DFT results

Crystal, Space group, Case, Theory, Atomic volume [Å³/atom], expt.
cubic calcium dichloride, Fm-3m, -, SCAN, 24.8, CaCl2 (Pnnm): volume = 28.09 Å³/atom (diffraction)
Al2Ga2SbAs3, P3m1, 2 + 2 superlattice, DFT-r2SCAN, 24.3, -
monoclinic Pb2HfTiN4, Cm, "m/n superlattice, m = 1, n = 1", PET-OMat-S (machine-learned potential), 17.2, -
NiAuZn2, P4/mmm, -, MACE-MPA-0 (machine-learned potential), 14.1, -
A-type yttrium sesquioxide, -, -, MACE-MPA-0 (machine-learned potential), 13.9, Y2O3 (Ia-3): volume = 14.87 Å³/atom (diffraction)
triclinic Nb2Mo2W2IrPt, P1, "m/n superlattice, m = 2, n = 2", DFT (LDA), 15.5, -
orthorhombic PbTiN2, Ima2, -, PET-OMat-S (machine-learned potential), 16.3, -
tetragonal ZrNbHfCN2, P4/mmm, "m/n superlattice, m = 1, n = 1", DFT-PBE, 11.8, -